With r2SCAN+U, we obtain for BaVSi2O6 (I4/m) an elastic shear modulus of 22 GPa and a Young modulus of 59 GPa.

Calculations on CaCoCrVSe6 (P2/c) with r2SCAN meta-GGA yield a largest atomic magnetic moment of 2.87 μ_B, a μ_0M of 0.00 T and a ferromagnetic stabilization energy relative to the lowest competing magnetic order of -1 meV per magnetic atom.

With r2SCAN+rVV10, we obtain for AgSbSe (Pnma, No. 62) a bulk modulus of 47 GPa.

Calculations on Au2SbI (C2/m) with r2SCAN+rVV10 yield a cell volume per atom of 28 A^3/atom.

With r2SCAN+U+rVV10, we obtain for CrF4 (C2/c) a formation energy from the elements of -2.6 eV atom⁻¹. Measurements on CrF4 (P42/mnm) find a formation enthalpy of -1203 kJ/mol, or -2.493 eV per atom (give or take 0.027, at 298 K, from gas-phase and heterogeneous equilibria).

With r2SCAN+rVV10, we obtain for TiGeNbTe4 (P-1) a density of 6.52 g cm⁻³, a signed distance to the hull of all other phases (positive above) of 34 meV atom⁻¹, an E_coh of 4.28 eV atom⁻¹ and a density of states at the Fermi level of 0.19 per eV per atom.

With r2SCAN meta-GGA, we obtain for Fe₃GdSi₂ (P6₃/mmc, No. 194) a density of 6.96 g cm⁻³, an E_coh of 5.04 eV atom⁻¹ and a density of states at the Fermi level of 0.475 per eV per atom.

With r2SCAN+rVV10, we obtain for SnFe₂CuC₂O₄F₁₂ (C2/c, No. 15) a μ₀M (noncollinearity allowed) of 0.14 T and an E_FM − E_min (minimum over collinear and non-collinear orders) of 84 meV per magnetic atom.

Calculations on AlRuO4 (P2/c) with r2SCAN+U yield a theoretical smallest direct band-gap energy E_g,dir of 1.18 eV.

With r2SCAN+rVV10, we obtain for Ag2TaSbO6 (R-3) a cell volume per atom of 12 A^3/atom.

Calculations on a Sn₇GaV₁₄Nb₁₀H₂(010) slab (Cmmm, No. 65) with GGA-PBEsol yield a surface energy σ of 2.1 J/m².

Calculations on Ta2VC2 (R-3m) (compare: mixture) with DFT-LDA yield a LDA equilibrium volume of 11.45 A^3/atom and a LDA formation energy of -0.599 eV atom⁻¹.

Calculations on the (112) surface of Mn6AlGe (P4/mmm) with r2SCAN meta-GGA yield a vacuum work function of 4.5 eV.

With PBEsol+DMFT at 600 K with a fixed double counting, paramagnetic, we obtain for Co₃MnSc₂ (P6₃/mmc, No. 194) (double counting: fixed, bands: pbesol, kelvin: 600) a band gap of the paramagnetic state from DMFT of 0.0 eV, a DMFT local moment m_loc on long timescales of 2.11 μ_B and an instantaneous local moment (DFT+DMFT) of 2.79 μ_B.

With r2SCAN meta-GGA, we obtain for TiZn₂Sr₂N₄ (P2₁/c, No. 14) a signed distance to the hull of all other phases (positive above) of 37 meV atom⁻¹ and an E_coh of 4.29 eV atom⁻¹.

Calculations on CoNi₃O₄ (Cmmm, No. 65) with HSE06 hybrid DFT yield a theoretical smallest direct band-gap energy E_g,dir of 4.14 eV, a density of 6.73 g cm⁻³ and a signed distance to the hull of all other phases (positive above) of 12 meV atom⁻¹.

Calculations on NbFe6Al5 (P2/m) with r2SCAN meta-GGA yield a bulk modulus of 126 GPa.

Calculations on OsLaCl (P-3m1, No. 164) with r2SCAN+rVV10 yield a theoretical band-gap energy of 0.0 eV.

With r2SCAN+U, we obtain for a RhFe₃O₆(100) slab (Cm, No. 8) a surface energy σ of 1.0 J/m².

Calculations on Mn₂W₃B₄ (Imm2, No. 44) with r2SCAN meta-GGA yield a density of 12.58 g cm⁻³, a signed distance to the hull of all other phases (positive above) of 85 meV atom⁻¹, an E_coh of 6.47 eV atom⁻¹ and a density of states at the Fermi level of 0.31 per eV per atom.

Calculations on an Al₃Pt₂Si(01-12) slab (R3m, No. 160) with r2SCAN meta-GGA yield a surface energy σ of 1.3 J/m².

With r2SCAN+rVV10, we obtain for GaLiI₄ (P2₁/c, No. 14) a cell volume per atom of 36 A^3/atom.

Calculations on ordered PbZr₀.₂₅Ti₀.₇₅O₃ (I4mm, No. 107) with r2SCAN+rVV10 yield a density of 7.98 g cm⁻³, a signed distance to the hull of all other phases (positive above) of 15 meV atom⁻¹ and an E_coh of 6.00 eV atom⁻¹.

With r2SCAN+U, we obtain for Ni₄HgO₅ (R-3m, No. 166) a bulk modulus of 179 GPa.